Within r2SCAN+rVV10, Tl<sub>3</sub>BiSc<sub>2</sub>Te<sub>6</sub> [C2/m, No. 12] is found to have a states at Fermi level with spin-orbit coupling of 0.04 per eV per atom.

La4Sb2AsN2 [C2/m] was studied in r2SCAN+rVV10, where its interband ε2 (0.5 eV) equals 4.6, its interband ε2 (0.75 eV) equals 3.0, its interband ε2 (1 eV) equals 3.9, its interband ε2 (1.25 eV) equals 4.3, its interband ε2 (1.5 eV) equals 4.2 and its interband ε2 (2 eV) equals 3.9.

VP<sub>5</sub>O<sub>15</sub> [P2<sub>1</sub>/m, No. 11] was studied in r2SCAN+rVV10, where its states at the Fermi level equals 0.29 per eV per atom.

Within r2SCAN meta-GGA, Hf<sub>2</sub>ZrRh<sub>4</sub>Si<sub>4</sub> [Immm, No. 71] is found to have an elastic constant (C11) of 280 GPa, an elastic constant (C12) of 152 GPa, an elastic constant (C13) of 162 GPa, an elastic constant (C22) of 340 GPa, an elastic constant (C23) of 116 GPa and an elastic constant (C33) of 357 GPa.

Within r2SCAN meta-GGA, La2Pt2Au3 [C2/m] is found to have a wavelength (dip in reflectance) of 570 nm and a reflectance (dip in reflectance) of 43 %.

Within r2SCAN+rVV10, Na<sub>2</sub>UNp<sub>2</sub>S<sub>6</sub> [C2/m, No. 12] is found to have a net magnetic moment of 0.91 μB per atom.

Within HSE06 hybrid DFT, K<sub>2</sub>NbF<sub>7</sub> [P2<sub>1</sub>/c, No. 14] is found to have a calculated least direct gap of 6.95 eV and a calculated band gap with spin-orbit coupling of 6.94 eV.

HfNbB<sub>3</sub> [Cmcm, No. 63] was studied in r2SCAN meta-GGA, where its elastic constant (C11) equals 473 GPa, its elastic constant (C12) equals 137 GPa, its elastic constant (C13) equals 145 GPa, its elastic constant (C22) equals 587 GPa, its elastic constant (C23) equals 89.5 GPa and its elastic constant (C33) equals 583 GPa.

YSc<sub>3</sub>Zn<sub>2</sub> [Pmc2<sub>1</sub>, No. 26] was studied in r2SCAN meta-GGA, where its net magnetic moment equals 0.00 μB per atom.

BaTeF [C2/m] was studied in r2SCAN+rVV10, where its distance to the next valence band equals 0.32 eV.

Bi<sub>2</sub>NiSnO<sub>6</sub> [P2<sub>1</sub>/c, No. 14] was studied in r2SCAN+U, where its Neel temperature equals 4.3 K, its mean field temperature equals 8.4 K, its Curie Weiss temperature equals -21 K, its magnon bandwidth equals 3.8 meV, its fastest magnon speed equals 2.3 km/s and its slowest magnon speed equals 0.45 km/s.

Within r2SCAN meta-GGA, Cu4Zn8In [I4/mmm] is found to have a field gradient Vzz (Cu) of 3.46 ×10²¹ V/m², a field gradient's asymmetry (Cu) of 0.91, a quadrupole coupling size (Cu) of 18.4 MHz, a highest NQR line (Cu) of 10.4 MHz, a field gradient Vzz (In) of 0.80 ×10²¹ V/m² and a field gradient's asymmetry (In) of 0.00.

Ca<sub>5</sub>SiO<sub>4</sub>(AsO<sub>4</sub>)<sub>2</sub> [P2<sub>1</sub>2<sub>1</sub>2<sub>1</sub>, No. 19] was studied in r2SCAN meta-GGA, where its hole mass (along b) equals 40 m_e and its hole mass (along a) equals 41 m_e.

Ba<sub>2</sub>SrSn<sub>2</sub>Sb<sub>4</sub> [C2/m, No. 12] was studied in r2SCAN+rVV10, where its bulk modulus equals 30 GPa.

Within r2SCAN meta-GGA, Ce2Zn5Sn [Cmcm] is found to have a net spin moment (with spin-orbit coupling) of 1.98 μB per formula unit.

Within r2SCAN+U, Cs<sub>2</sub>LiNpCl<sub>6</sub> [Fm-3m, No. 225] is found to have a mean Bader basin volume (Cs) of 38.6 Å³, a mean Bader basin volume (Li) of 3.8 Å³, a mean Bader basin volume (Np) of 20.6 Å³ and a mean Bader basin volume (Cl) of 33.6 Å³.

Within r2SCAN meta-GGA, CaMg<sub>3</sub>Cu<sub>2</sub> [P6/mmm, No. 191] is found to have a states at the Fermi level per eV per atom of its element (Ca 3d) of 0.59 and a states at the Fermi level per eV per atom of its element (Cu 3d) of 0.054.

MoFe<sub>4</sub> [I4/m, No. 87] was studied in r2SCAN meta-GGA, where its elastic constant (C11) equals 311 GPa, its elastic constant (C12) equals 133 GPa, its elastic constant (C13) equals 155 GPa, its elastic constant (C33) equals 273 GPa, its elastic constant (C44) equals 105 GPa and its elastic constant (C66) equals 85.1 GPa.

As measured, TlInS2 (P63/mmc) has a volume of 23.43 Å³/atom (diffraction). Within r2SCAN+rVV10, TlSe-type TlInS<sub>2</sub> is found to have a volume of 25.3 Å³ per atom.

Within r2SCAN meta-GGA, Hf<sub>2</sub>TaPd [P4/mmm, No. 123] (remark: metallic, and in good metals electrons carry most of the heat) is found to have a bulk over shear modulus of 3.35, a longitudinal sound speed of 3.91 km/s, a transverse sound speed of 1.81 km/s, a mean sound speed of 2.03 km/s, a Debye temperature of 227 K and a minimum lattice thermal conductivity of 0.59 W/(m K).

Cs4SrSn3Se9 [R3] was studied in r2SCAN+rVV10, where its electrons per atom (filled shells, Cs 5p) equals 6.0, its band centre from the valence band top (filled shells, Cs 5p) equals -7.84 eV, its electrons per atom (filled shells, Sn 5s) equals 1.2, its band centre from the valence band top (filled shells, Sn 5s) equals -7.54 eV, its electrons per atom (filled shells, Sn 5p) equals 2.1 and its electrons per atom (filled shells, Se 4p) equals 4.8.

cubic MoF<sub>6</sub> was studied in r2SCAN+rVV10, where its mean electron effective mass equals 21.00 electron masses.

Tl5Nb2S4Cl9 [Immm] was studied in r2SCAN+rVV10, where its elastic constant (C44) equals 20.1 GPa, its elastic constant (C55) equals 8.4 GPa and its elastic constant (C66) equals 7.0 GPa.

PbCu<sub>3</sub>V<sub>2</sub>O<sub>8</sub>Cl<sub>2</sub> [Ibam, No. 72] was studied in r2SCAN+U, where its net magnetic moment equals 0.00 μB per atom.

Ca<sub>2</sub>Cu<sub>5</sub>Al<sub>5</sub> [Pmmm, No. 47] was studied in r2SCAN meta-GGA, where its width of hyperbolic range equals 0.00 eV and its mean interband ε2 from 800 to 2500 nm equals 29.

Within r2SCAN+rVV10, Ni<sub>5</sub>PdTe<sub>12</sub> [C2/m, No. 12] is found to have a resistivity times mean free path along worst axis of 27.4 ×10⁻¹⁶ Ω m².

Within r2SCAN meta-GGA, BaMg9Pt2 [I41/amd] is found to have an interband ε2 (0.5 eV) of 119, an interband ε2 (0.75 eV) of 69, an interband ε2 (1 eV) of 45, an interband ε2 (1.25 eV) of 29, an interband ε2 (1.5 eV) of 22 and an interband ε2 (2 eV) of 14.

LaIn<sub>7</sub> [Fm-3m, No. 225] was studied in r2SCAN meta-GGA (remark: metallic, and in good metals electrons carry most of the heat), where its bulk over shear modulus equals 2.75, its longitudinal sound speed equals 3.08 km/s, its transverse sound speed equals 1.52 km/s, its mean sound speed equals 1.71 km/s, its Debye temperature equals 170 K and its minimum lattice thermal conductivity equals 0.38 W/(m K).

C<sub>7</sub>H<sub>9</sub>ClN<sub>4</sub>O<sub>4</sub>S [P-1, No. 2] was studied in r2SCAN+rVV10, where its energy above hull equals 526 meV/atom, its cohesive energy equals 4.32 eV/atom and its density equals 1.78 g/cm³.

Ba<sub>2</sub>RhPt<sub>3</sub>As<sub>4</sub> [P-4m2, No. 115] was studied in r2SCAN meta-GGA, where its interband ε2 (0.5 eV) equals 38, its interband ε2 (0.75 eV) equals 22, its interband ε2 (1 eV) equals 22, its interband ε2 (1.25 eV) equals 20, its interband ε2 (1.5 eV) equals 21 and its interband ε2 (2 eV) equals 9.6.

Ca2ScAlS5 [Cmc2_1, no. 36] was studied in HSE06 hybrid DFT, where its calculated least direct gap equals 2.99 eV and its calculated band gap with spin-orbit coupling equals 2.85 eV.

β-MnB<sub>4</sub>O<sub>7</sub> was studied in r2SCAN+U, where its mean spins with what they induce (Mn) equals 5 μB.